According to r²SCAN0, tetragonal Pb2CsBr5 in I4/mcm (at the r2SCAN+rVV10 geometry) has a calculated bandgap energy of 4.83 eV. Measurements on Pb2CsBr5 (I4/mcm) find an optical gap of 3.4 eV (tetragonal layered, single crystal, UV-vis absorption).